Computed values

ordered In0.25Ga0.75N (P3m1, trigonal), +1% equibiaxial strain in (0001)
functional: LDA
V/N: 12.4 Å³ per atom

HfZrO4 (I-4m2)
functional: SevenNet-l3i5 (machine-learned potential)
V/N: 14.5 Å³ per atom

Er4Ni2B5 (Pmm2, orthorhombic)
functional: PBE
V/N: 15.6 Å³ per atom

ordered Ta0.5Nb0.5Rh3 (P4/mmm, tetragonal)
functional: PET-OMat-S (machine-learned potential)
V/N: 14.8 Å³ per atom

CuAu-I-type GaSb0.5As0.5
functional: r²SCAN+SOC
V/N: 25.7 Å³ per atom

MgSnO2 (P4mm, tetragonal), 2 GPa
functional: PET-OMat-S+D3(BJ) (machine-learned potential)
V/N: 15.6 Å³ per atom

ordered Ga0.25Al0.75P0.5Sb0.5 (R3m, rhombohedral)
functional: SevenNet-l3i5 (machine-learned potential)
V/N: 25.3 Å³ per atom

PdCu4Al4Sn (Cm, monoclinic), +1% equibiaxial strain in (001)
functional: PET-OMat-S (machine-learned potential)
V/N: 15.4 Å³ per atom

NbRu3O8 (Cmmm, orthorhombic), -1% equibiaxial strain in (100)
functional: GFN1-xTB (tight binding)
V/N: 10.5 Å³ per atom

W2S3Se (Pmc21)
functional: GFN1-xTB (tight binding)
V/N: 17.4 Å³ per atom

HfCo6Ge3Si3 (P-6m2, hexagonal), -1.5% strain applied along the [11-20] axis
functional: MACE-MPA-0 (machine-learned potential)
V/N: 12.6 Å³ per atom

ZnSiO3 (Ibam), started as C2/c
functional: PBE
V/N: 14.4 Å³ per atom
observed: ZnSiO3 (C2/c): volume = 11.05 Å³/atom (diffraction)

ScSbTe3 (Immm, orthorhombic)
functional: PBE
V/N: 31.2 Å³ per atom

ordered GaP0.25As0.75 (Pmm2, orthorhombic)
functional: PBE
V/N: 23.3 Å³ per atom

Sr3P4 (Fdd2)
functional: PBE
V/N: 26.6 Å³ per atom
observed: volume = 25.90 Å³/atom (diffraction)

ordered Sn0.5Ge0.5Sb2Se4 (C2/m, monoclinic)
functional: rVV10
V/N: 27.6 Å³ per atom

HfSnO4 (P-4m2, tetragonal)
functional: MACE-MPA-0 (machine-learned potential)
V/N: 11.5 Å³ per atom

ordered NiHf0.5Ti0.5O3 (R3, rhombohedral), -1.6% equibiaxial strain in (0001)
functional: PET-OMat-S (machine-learned potential)
V/N: 10.7 Å³ per atom

vacancy-ordered double perovskite Cs2HfCl6
functional: PBE
V/N: 34.3 Å³ per atom

MgPb2S2Se (Immm), -1.2% biaxial strain in the (001) plane
functional: PBE
V/N: 24.6 Å³ per atom

KMnP (P4/nmm, tetragonal), +3% equibiaxial strain in (001)
functional: PBE
remark: not the ground state
V/N: 26.7 Å³ per atom
observed: unstrained KMnP (P4/nmm): volume = 22.77 Å³/atom (diffraction)

GaIn2AsSb2 (P3m1, trigonal)
functional: PBE
V/N: 32.1 Å³ per atom

LaYPt4Pb4 (P4mm, tetragonal)
functional: PBE
V/N: 25.4 Å³ per atom

anatase (TiO2), -1.5% equibiaxial strain in (100)
functional: PBEsol
V/N: 11.1 Å³ per atom
observed: unstrained TiO2 (I41/amd): volume = 11.36 Å³/atom (diffraction)